Computed values

crystal & symmetry & system & functional & remark & mean atomic volume [Å³/atom] & experiment \\
\hline
TiAg5 & P4/mmm & - & MACE-MPA-0 (machine-learned potential) & - & 18 & - \\
BaSrAgBi & F-43m & -2% biaxial strain in the (111) plane & DFT-PBEsol & - & 33 & - \\
TaW3Pt2 & Cmmm & - & optPBE-vdW & - & 16 & - \\
Fe13Ge3 & Pm-3m & +0.75% biaxial strain in the (001) plane & MACE-MPA-0 (machine-learned potential) & - & 12 & - \\
orthorhombic SrCuO2 & - & -1% uniaxial strain along [010] & MACE-MPA-0 (machine-learned potential) & - & 14 & - \\
Ta4Ir5Sb5 & I-4 & - & MACE-MPA-0+D3(BJ) (machine-learned potential) & - & 21 & - \\
ScTa3B4 & Pmm2 & - & DFT-r2SCAN & - & 12 & - \\
Ti3NbAl2N2 & P3m1 & - & DFT-r2SCAN & - & 13 & - \\
Fe7InN2 & Fm-3m & +0.75% biaxial strain in the (001) plane & DFT-HSE06 & doubtful & 12 & - \\
InSbTe2 & P4/mmm & - & DFT-r2SCAN & - & 31 & - \\
CsTlHg2Sb2 & P-3m1 & - & vdW-DF2 & - & 42 & - \\
CsKI2O6 & Pm & - & DFT-PBEsol & - & 18 & - \\
Mg2In3MnS8 & R-3m & at 1 GPa & CHGNet 0.3.0 (machine-learned potential) & - & 22 & - \\
YbScRh2Te2 & P-4m2 & +1% biaxial strain in the (001) plane & DFT-r2SCAN & - & 22 & - \\
Zn7Al & Fm-3m & - & HISS & - & 15 & - \\
Lu3PtAu2 & P4/mmm & - & DFT-PBEsol & - & 20 & - \\
1T-NbS2 & P-3m1 & - & rev-vdW-DF2 & - & 19 & - \\
C6Cl4S4 & P21/c & +2.4% uniaxial strain along [001] & HSE06+D3(BJ) & - & 20 & - \\
Fe3Co2PdNi6 & Pmm2 & - & MACE-MPA-0 (machine-learned potential) & - & 12 & - \\
TiTa4Fe5 & P4/mmm & -2.4% biaxial strain in the (001) plane & EAM (force field) & - & 14 & - \\
KLiSeO4 & I-4m2 & - & DFT-PBEsol & - & 23 & - \\
Li3BiSe4 & I4/mmm & - & DFT-r2SCAN & - & 22 & - \\
K3Rb3H4F2 & C2 & - & DFT-HSE06 & - & 24 & - \\
BaSr2Ti3O9 & P4/mmm & -0.5% biaxial strain in the (100) plane & PET-OMAD-S (machine-learned potential) & - & 12 & - \\
NbSn & I4/mmm & - & optPBE-vdW & - & 23 & - \\
FeZn2Al6 & P-62m & +0.5% biaxial strain in the (0001) plane & DFT-r2SCAN & - & 15 & - \\
PbCd2SeTe2 & Cm & - & DFT-PBEsol & - & 35 & - \\
Ta2VFe3 & R-3m & +1.5% biaxial strain in the (0001) plane & vdW-DF2 & - & 14 & - \\
Y2SnTe4 & Cm & - & DFT-PBEsol & - & 33 & - \\
TaCo2B4 & Immm & - & DFT-PBEsol & - & 8 & - \\
CdCN2 & P63/mmc & - & DFT-r2SCAN & - & 13 & CdCN2 (R-3m): volume 13.10 Å³/atom (diffraction) \\
IrAsF6 & R-3 & - & DFT-PBEsol & - & 13 & - \\